La₃VO₆ (space group Cmc2₁, no. 36) by r2SCAN+U+rVV10 → shear modulus 45 GPa, Young's modulus 121 GPa
ScHf₇B₁₆ (space group P6/mmm, no. 191), NSP calculation by DFT-r2SCAN → volume 9.9 Å³/atom
MgCrO4 (space group C2/m) by DD-r2SCANH → excess of the least direct gap over the band gap by DD-r2SCANH 0.00 eV
Ce₂NiRu (100) surface (space group P2₁/c, no. 14), NSP calculation by DFT-r2SCAN → work function 2.91 eV
Cu₁₆Al₁₆TeSe₁₆S₁₅ (space group C2, no. 5) by r2SCANh → volume 20.2 Å³/atom
Ta₂Te₃ (0001) surface (space group P6₃/mmc, no. 194) by r2SCAN+rVV10 → surface energy 0.18 J/m2
HgIn₄As₄Se (space group R3m, no. 160) by r2SCAN+rVV10 → shear modulus 25 GPa, Young's modulus 66 GPa
zinc-blende GaP (space group F4̄3m, no. 216) by a search for surface states (r2SCAN) → calculated reach of empty surface states into the gap 0.52 eV, calculated reach of filled surface states into the gap 0.00 eV, calculated part of the gap that surface states fill 0.52 eV
Fe₂Co₅Si (201) surface (space group Pbam, no. 55) by DFT-r2SCAN → work function 4.82 eV
beta-Ta₂N (112̄1) surface, terminated at a different atomic plane by DFT-r2SCAN → surface energy 2.47 J/m2
BaCaV₄N₈ (space group P3̄1m, no. 162) by r2SCAN (on a learned potential's structures, which DFT didn't relax again where its forces were small, with any size correction from that potential's own relaxations) → migration barrier for interstitial Cu along the easiest path 0.591 eV
Sr3Ga3TaSi2O14 (space group P321) by DFT-HSE06 → calculated band gap 5.81 eV
Heusler ScPt₂Sn (331) surface by DFT-r2SCAN → surface energy 1.08 J/m2
Sr₂Mg(BO₃)₂ (space group C2/m, no. 12) by DFT-HSE06 → calculated band gap 6.53 eV [expt.: optical gap 7.21 eV (single crystal, UV cut-off edge in transmission)]
CuPt-type PdAg by DFT-r2SCAN → density 11.15 g/cm³, energy above competing phases -8 meV/atom, cohesive energy 3.56 eV/atom, states at Fermi level 0.48 per eV per atom
Y₃Pd₂Ag₃ (space group P6̄2m, no. 189) by r2SCAN+rVV10 → density 7.78 g/cm³, energy above competing phases 17 meV/atom, cohesive energy 4.49 eV/atom, states at Fermi level 0.68 per eV per atom
Rb2NaSbSe4 (space group I-42m) by r2SCAN+rVV10 → magnetic moment 0.00 μB/atom
AsTeS₅ (space group P1, no. 1) by r2SCAN+rVV10 (remark: no self-trapped carrier was found) → hole self-trapping energy 0.00 eV
ScPt₆Sb (space group P4/mmm, no. 123) by DFT-r2SCAN → calculated band gap 0.00 eV
HgCdS₂ (110) surface (space group I4̄2d, no. 122) by r2SCAN+rVV10 → surface energy 0.46 J/m2
PbTi2SnO6 (space group Amm2) by DFT-HSE06 → bulk modulus in HSE06 69 GPa, shear modulus in HSE06 44 GPa, Young's modulus in HSE06 109 GPa
Sr₂Pt₃In₄ (101̄0) surface (space group P6̄2m, no. 189) by DFT-r2SCAN → surface energy 0.88 J/m2
Ti5Cu3 (space group P4/mmm) by r2SCAN+rVV10 → formation energy -0.10 eV/atom
Sc₈Pd₂Pt (space group C2/m, no. 12) by DFT-r2SCAN → volume 21.0 Å³/atom